First-principles data

At the PET-OMAD-S (machine-learned potential) level, ordered In₁.₅Ga₁.₅N₂As [P3m1] shows an E_form of -0.1 eV/atom.

According to DFT (PBE), monoclinic hafnium dioxide (+1.8% shear, axes [001] and [010]) has a hole effective mass mh* harmonically averaged over directions of 2.442 m_e, a strain energy per atom of 1.075 meV/atom and a shearing stress of 1.637 GPa.

At the PET-OMat-S (machine-learned potential) level, Ti₃Zn₅ [P4/mmm] shows a volume per atom of 15 Å^3/atom.

At the HSE06@PBE level, rock-salt calcium selenide [Fm3̄m] shows a calculated smallest valence-to-conduction band gap at the same k-point of 4.182 eV. In experiments on it, the smallest direct gap is 4.9 eV.

According to DFT (PBE), ordered Ge₀.₁₂₅Si₀.₈₇₅ [I4̄2m] (in the SnSi₇ lattice) has an elastic constant C13 of 34.92 GPa, an elastic constant C33 of 125.9 GPa, an elastic constant C44 of 67.56 GPa, a Poisson's ratio (Voigt–Reuss–Hill average) of 0.158, a longitudinal wave speed cL in a polycrystal of 7.488 km s⁻¹ and a S-wave velocity of the polycrystalline material of 4.772 km s⁻¹.

At the PET-OMat-S (machine-learned potential) level, Co₃PdSi₄ [R3] shows a volume per atom of 12 Å^3/atom.

According to GFN1-xTB (tight binding), MoNbS₄ [R3m] has a DOS near EF (about ±0.2 eV) of 0.746 states/eV per atom.

According to rigid-ion Morse (force field), MnTiO₃ (manganese(II) titanate) [Imma] (remark: not the ground state) has a volume per atom of 11 Å^3/atom. As measured, MnTiO3 (R-3) has a volume of 10.89 Å³/atom (diffraction).

At the DFT (PBE) level, HfVW [Imma] shows a DOS near EF (about ±0.2 eV) of 1.232 states/eV per atom.

At the PET-OMAD-S (machine-learned potential) level, IrNb [Pmma] shows an E_form of -0.5 eV/atom.

According to EAM (force field), TiW₃ [C2/m] (uniaxial strain ∥ [010]: +2%) has a strain energy per atom of 6.634 meV/atom and a σ (uniaxial, tension positive) of 6.544 GPa.

According to r2SCAN meta-GGA, H₂KN [I4̄] has a calculated band gap of 2.2 eV.